With DFT-PBE, we obtain for Nb5N6 (P6_3/mcm, hexagonal) an energy of formation of -1.14 eV per atom.

With PET-MAD-S 1.6 (machine-learned potential), we obtain for SnSiC2 (P3m1) (+3% uniaxial strain along [1-100], other dimensions held) an energy relative to the unstrained cell of 11.87 meV/atom and a uniaxial stress, positive in tension of 9.364 GPa.

Calculations on CdPtF6 (R-3m, rhombohedral) with SevenNet-0 (machine-learned potential) (remark: without LO-TO splitting) yield a top optical phonon of 579 cm⁻¹.

Calculations on Hf2ZrC3 (Immm, orthorhombic) with DFT-PBEsol yield a lattice constant a of 3.272 Å, a lattice constant b of 4.627 Å, a lattice constant c of 9.817 Å, a density of 10.82 g/cm³ and a mean distance to the nearest neighbour of 2.305 Å.

With DFT (LDA), we obtain for NaTmO2 (I41/amd) (+3% biaxial strain in the (001) plane) a net moment of 0.50 μB per atom.

Calculations on RuSe2 (ruthenium diselenide) (Pnnm, orthorhombic) with DFT-PBE yield a volume of 19.0 Å³ per atom. As measured, RuSe2 (Pa-3) has a volume of 17.42 Å³/atom (diffraction).

Calculations on TiSiC2 (P3m1, trigonal) with DFT-PBEsol yield a lowest optical phonon at the zone centre (negative if imaginary) of 200.4 cm⁻¹.

Calculations on GaAlP2 (R3m, rhombohedral) (ε_biax = -3.6% in the (0001) plane) with DFT-PBEsol (remark: without LO-TO splitting) yield a top optical phonon of 470 cm⁻¹.

Calculations on ZnGeO2 (Pnma, orthorhombic) (at the lattice parameters of SnGeO2) with rev-vdW-DF2 yield a mean distance to the nearest neighbour of 1.944 Å and a mean distance from the Zn site to its 4 nearest neighbours of 2.088 Å.

Calculations on Cs2AgYCl6 (Fm-3m, cubic) (+2% biaxial strain in (001), no Poisson relaxation) with HSE06@PBE yield a calculated smallest direct gap of 5.861 eV.

With TPSS, we obtain for zinc-blende AlP (F-43m) (+1.2% biaxial strain in the (110) plane) a volume of 21.0 Å³ per atom.

Calculations on NbWCSi (Pmm2, orthorhombic) with MACE-MPA-0 (machine-learned potential) yield a volume of 13.4 Å³ per atom.

Calculations on PdCoSi (P-62m, hexagonal) with DFT-PBEsol yield an energy of formation of -0.56 eV per atom.

With SevenNet-l3i5 (machine-learned potential), we obtain for ScTaSiGe (Pmc21) a shear modulus (Hill average) of 52.39 GPa and a Young's modulus (Hill average) of 140.7 GPa.

With MACE-MPA-0 (machine-learned potential), we obtain for Ti3Cu2Ag (Pmmn) a shear modulus (Hill average) of 47.95 GPa, a Young's modulus (Hill average) of 127.5 GPa, a Poisson's ratio (Hill average) of 0.330, a longitudinal speed of sound in a polycrystal of 5.264 km/s, a transverse speed of sound in a polycrystal of 2.651 km/s and an elastic Debye temperature of 356.1 K.

With rev-vdW-DF2, we obtain for CsScCl4 (P4_2/nmc, tetragonal) (+2% biaxial strain in (001), no Poisson relaxation) (remark: doubtful) a mean electron mass of 4.42 electron masses.

Calculations on Mg3ZnSe4 (P3m1, trigonal) with DFT-HSE06 yield a calculated band gap of 3.06 eV.

With rSCAN, we obtain for TiSi (titanium monosilicide) (P6_3/mmc, hexagonal) a mean Fermi velocity of 3.526 10⁵ m/s.

Calculations on CsNaH2 (R-3m, rhombohedral) with DFT (LDA) (remark: doubtful) yield a hole mass (harmonic mean over directions) of 0.711 m_e.

Calculations on SnSi9 (Imm2) with GFN1-xTB (tight binding) yield a calculated smallest direct gap of 0.386 eV.

With revPBE, we obtain for K2AgBiI6 (Fm-3m, cubic) (remark: doubtful: it includes the strain energy of another functional's geometry) an energy of formation of -0.91 eV per atom.

Calculations on corundum-type indium(III) oxide (R-3c, rhombohedral) (ε_biax = +1% in the (10-10) plane) with DFT-PBE yield a lattice constant c of 14.92 Å, a density of 6.869 g/cm³, a mean distance to the nearest neighbour of 2.161 Å, a shortest distance from In to its first shell of neighbours of 2.161 Å, a longest distance from In to its first shell of neighbours of 2.306 Å and a strain normal to the (10-10) plane of -0.891 %. As measured, unstrained In2O3 (corundum type, R-3c) has a density of 7.31 g/cm³ (calculated from cell). As measured, unstrained In2O3 (α, corundum, R-3c) has a = 5.487, c = 14.51 Å.

With PET-OMat-S (machine-learned potential), we obtain for VTaC2 (I4_1/amd, tetragonal) (under uniaxial strain of -2% in the [100] direction) a volume of 10.1 Å³ per atom.

Calculations on PbSrNF (R3m, rhombohedral) (at the lattice parameters of BaSrNF) with DFT-PBEsol yield a mean distance to the nearest neighbour of 2.478 Å and a mean distance from the Pb site to its 3 nearest neighbours of 2.523 Å.